DFT results

Q: What does HSE06 give for VW [Fd-3m, #227] (under biaxial strain of -0.75% in the (111) plane) (remark: without LO-TO splitting)?
A: The maximum zone-center phonon frequency (no LO-TO splitting) is 309 cm^-1.

Task: estimate the HSE06 result for NaAlI4 [I-4, #82].
Answer: m_e* 0.44 m_0

Task: estimate the PBEsol result for LiNa2CuO2 [I4/mmm, #139] (remark: doubtful).
Answer: m_e* 2.62 m_0

Q: What does PET-MAD-S 1.6+D3(BJ) (machine-learned potential) give for Zn4SSe3 [I-42m, #121] ([001] axis strained uniaxially by +1%)?
A: The volume per atom is 21.6 Å³/atom.

Task: estimate the PET-OMat-S (machine-learned potential) result for SrZrCu2 [P4/mmm, #123].
Answer: VRH shear modulus G 25.74 GPa, modulus of elasticity (Hill average) 67.00 GPa, C11 90.06 GPa, C12 44.49 GPa, C13 32.49 GPa and C33 107.7 GPa

Task: estimate the PBEsol result for Ba5Te3SSe [Cm, #8] ([001]–[010] shear strain: +5.4%).
Answer: E_strained − E_unstrained 9.974 meV/atom and shear stress σ_s 1.549 GPa

Task: estimate the r2SCAN result for YAl3Si2O10 [Pnn2, #34].
Answer: m_e* 0.45 m_0

Task: estimate the SOGGA result for δ-AuSn [P63/mmc] (+1% uniaxial strain along [11-20]) (remark: doubtful: the k-mesh, or the interpolation on it, may be too coarse).
Answer: volume per atom 22.2 Å³/atom
Experiment gives unstrained AuSn (P63/mmc) a volume of 22.35 Å³/atom (diffraction).

Task: estimate the HISS result for MgZn2SSe2 [Cmc21, #36].
Answer: calculated E_g^dir 3.620 eV and m_h* (harmonic average over directions) 0.468 m_0

Q: What does HSE06 give for InGaPAs [R3m, #160] (ε_biax = -4.5% in the (0001) plane, all other strains zero) (remark: without LO-TO splitting)?
A: The maximum zone-center phonon frequency (no LO-TO splitting) is 397 cm^-1.

Task: estimate the LDA result for ω-Fe.
Answer: near-Fermi-level density of states (DOS, window half-width ≈ 0.2 eV) 1.379 states/eV per atom, Fermi-surface average of v_F 2.254 10⁵ m/s, near-E_F spin polarization -42.28 % and largest local spin magnetic moment μ_spin 2.503 Bohr magnetons
Measurements on Fe (γ (fcc), Fm-3m) find an ordered moment of 0.7 μB (for Fe, approximate, metastable γ-Fe at low temperature).

Task: estimate the SevenNet-l3i5 (machine-learned potential) result for c-In2O3.
Answer: volume per atom 13.7 Å³/atom
In the lab, it shows a volume of 12.94 Å³/atom (diffraction).

Q: What does PBEsol give for Li2ClI [I-42d, #122] (under biaxial strain of +3% in the (001) plane)?
A: The low-frequency dielectric constant is 5.3.

Q: What does BEEF-vdW give for rutile VO2 [P42/mnm] (at 10 GPa)?
A: The magnetic moment per atom is 0.33 Bohr magnetons per atom.

Q: What does PBEsol give for MoCoRh5Ga [Pmmm, #47] (remark: without LO-TO splitting)?
A: The maximum zone-center phonon frequency (no LO-TO splitting) is 255 cm^-1.

Q: What does PBEsol give for Ca3Al2O6 [I4/mmm, #139]?
A: The heat of formation is -3.05 eV per atom.
In the lab, Ca3Al2O6 (Pa-3) shows a formation enthalpy of -857.5 kcal/mol (298 K).

Q: What does PBEsol give for Ga3Al3P2Sb4 [P3m1] (+1.5% uniaxial strain along [11-20])?
A: The E_strained − E_unstrained is 1.358 meV/atom and the stress along the uniaxial loading direction (positive for tension) is 1.212 GPa.

Q: What does LDA give for ZrAgZn4 [F-43m, #216]?
A: The near-Fermi-level density of states (DOS, window half-width ≈ 0.2 eV) is 0.670 states/eV per atom.

Q: What does PBEsol give for CrMo2Ir6Zn3 [Cmmm, #65]?
A: The lowest zone-centre optic mode frequency (negative when imaginary) is 102.9 cm^-1.

Task: estimate the r2SCAN result for Pt2Co4AlGa5 [I4/mmm, #139].
Answer: near-Fermi-level density of states (DOS, window half-width ≈ 0.4 eV) 0.348 states/eV per atom

Task: estimate the vdW-DF-cx result for Sr2OI2 [Ibam, #72] (under biaxial strain of -1% in the (100) plane).
Answer: calculated E_g^dir 3.380 eV

Task: estimate the PET-OMat-S (machine-learned potential) result for Ga7PAs5Sb [R3m].
Answer: heat of formation -0.29 eV per atom

Task: estimate the PBEsol result for Rh2Cu3 [R-3m, #166].
Answer: C13 120.7 GPa, C33 291.6 GPa, C44 59.64 GPa, largest local spin magnetic moment μ_spin 0.614 Bohr magnetons, free-carrier plasma energy averaged over all directions 4.254 eV and intraband plasma energy for polarisation parallel to the basal plane 4.011 eV

Task: estimate the r2SCAN result for Mg2Zn3S3Se2 [R3m, #160].
Answer: heat of formation -1.14 eV per atom

Q: What does rVV10 give for L1₂-ordered Pt3Ag ([001] axis strained uniaxially by -0.8%)?
A: The Fermi-surface average of v_F is 3.958 10⁵ m/s, the E_strained − E_unstrained is 0.328 meV/atom and the stress along the uniaxial loading direction (positive for tension) is -0.752 GPa.

Task: estimate the r2SCAN result for Sr2SiF8 [C2/m, #12] ([001] axis strained uniaxially by +2%).
Answer: volume per atom 14.3 Å³/atom

Task: estimate the r2SCAN result for Ta2NbSi [Ama2, #40].
Answer: heat of formation -0.33 eV per atom

Q: What does HSE12 give for Ti6C [Cmmm, #65]?
A: The near-Fermi-level density of states (DOS, window half-width ≈ 0.2 eV) is 0.384 states/eV per atom.

Task: estimate the rVV10 result for Ti4SnGeAs2Te4 [I-42m] (at 1.5 GPa).
Answer: lowest zone-centre optic mode frequency (negative when imaginary) 66.29 cm^-1

Task: estimate the r2SCAN result for Sc3AgZn3Si2 [P-62m, #189].
Answer: near-Fermi-level density of states (DOS, window half-width ≈ 0.2 eV) 0.235 states/eV per atom

Task: estimate the r2SCAN+rVV10 result for CaAgCu [P4/nmm, #129] (fixed CaMgCu cell).
Answer: calculated energy band gap 0.00 eV

Q: What does OFR2 give for SnGe5Se5Te [P3m1, #156]?
A: The m_e* is 0.27 m_0.